First-principles data

Calculations on TiVCo2Si2 (Pmn21) (-0.75% biaxial strain in the (001) plane) with DFT (PBE) yield a lattice constant a of 3.595 Å, a lattice constant b of 5.988 Å, a lattice constant c of 6.917 Å, a density of 6.086 g/cm³, a mean distance to the nearest neighbour of 2.352 Å and a shortest distance from V to its first shell of neighbours of 2.527 Å.
Calculations on InGaAsSb (P3m1) with DFT (PBEsol) yield a bulk modulus of 53 GPa.
Calculations on InBPSb (R3m) (under an applied pressure of 3 GPa) with PBE+D3(BJ) (remark: without LO-TO splitting) yield a top optical phonon of 707 cm⁻¹.
With PET-OMAD-S (machine-learned potential), we obtain for HfSiC2 (R3m) an elastic constant C44 of 21.80 GPa, a Poisson's ratio (Hill average) of 0.351, a longitudinal speed of sound in a polycrystal of 5.697 km/s, a transverse speed of sound in a polycrystal of 2.726 km/s and an elastic Debye temperature of 387.9 K.
With DFT (PBE), we obtain for Fe3CoNi2 (P4/mmm) (+1% biaxial strain in the (001) plane) a strain normal to the (001) plane of -1.222 %.
Calculations on MoTiSnTe6 (Cm) with rev-vdW-DF2 yield a volume of 27.4 Å³ per atom.
Calculations on ZrHfN2 (P4/mmm) (-1% (001) biaxial strain) with PET-MAD-S 1.6 (machine-learned potential) yield an energy relative to the unstrained cell of 4.280 meV/atom and a mean in-plane stress, positive in tension of -5.920 GPa.
With DFT (PBE), we obtain for GeSi2N4 (Imma) (-0.8% (001) biaxial strain) a lattice constant a of 5.578 Å, a lattice constant b of 5.598 Å, a lattice constant c of 8.014 Å, a density of 4.906 g/cm³, a mean distance to the nearest neighbour of 1.833 Å and a shortest distance from Si to its first shell of neighbours of 1.782 Å.
With EAM (force field), we obtain for Cu7Mo6 (R-3m) (+3% (0001) biaxial strain, out-of-plane dimension fixed) an energy relative to the unstrained cell of 32.09 meV/atom and a mean in-plane stress, positive in tension of 11.68 GPa.
With r2SCAN meta-GGA, we obtain for AlInPAs (Pm) (+1.5% [010] uniaxial strain) a volume of 24.3 Å³ per atom.
Calculations on ZrS2 (Fm-3m) with PBE+D2 (remark: doubtful) yield a density of states within about 0.2 eV of the Fermi level of 0.146 states/eV per atom.
With r2SCAN+rVV10, we obtain for GaIn2As3 (Cmcm) (at 6 GPa) a density of states within about 0.4 eV of the Fermi level of 0.443 states/eV per atom.
Calculations on PbCs2O3 (Cmcm) (+3% (001) biaxial strain) with DFT (PBEsol) yield a mean electron mass of 0.43 electron masses.
With PET-OMat-S (machine-learned potential), we obtain for Sc5In2N7 (I4/mmm) (-1.5% uniaxial strain along [001]) a volume of 11.9 Å³ per atom.
With DFT (PBE), we obtain for TiSiO4 (P2) (+3% biaxial strain in the (010) plane, other dimensions held) (remark: doubtful) a mean electron mass of 6.29 electron masses.
With PET-OMat-S+D3(BJ) (machine-learned potential), we obtain for kesterite ZnCu2GeSe4 (remark: without LO-TO splitting) a top optical phonon of 256 cm⁻¹.
With PBE+U, we obtain for BaSrTi2O6 (R3m) (-1% biaxial strain in the (0001) plane) (remark: doubtful) a hole mass (harmonic mean over directions) of 1.114 m_e.
With SevenNet-l3i5 (machine-learned potential), we obtain for WAgO3 (Pm-3m) a lowest optical phonon at the zone centre (negative if imaginary) of 38.34 cm⁻¹.
Calculations on MgBa2Br6 (P-3m1) with BLYP+D3(BJ) yield a mean electron mass of 0.47 electron masses.
Calculations on W3Mo (R-3m) (+2% biaxial strain in the (0001) plane) with r2SCAN meta-GGA yield a volume of 16.3 Å³ per atom.
With DFT-LDA, we obtain for AlNaCs2F6 (Fm-3m) (constrained to the Cs2NaFeF6 lattice) (remark: doubtful) a hole mass (harmonic mean over directions) of 3.476 m_e.
In the lab, AgScGe (P-62m) shows a = 6.865 Å (Guinier powder X-ray diffraction). With DFT-LDA, we obtain for AgScGe (P-62m) a density of 7.212 g/cm³, a mean distance to the nearest neighbour of 2.653 Å, a lattice constant a of 6.741 Å, a lattice constant c of 3.958 Å and a mean distance from the Ag site to its 12 nearest neighbours of 2.902 Å.
Calculations on NbWZrC3 (P3m1) with PET-OMAD-S (machine-learned potential) yield an elastic constant C44 of 200.2 GPa.
With DFT (PBEsol), we obtain for NbMoCN (C2) a volume of 10.4 Å³ per atom.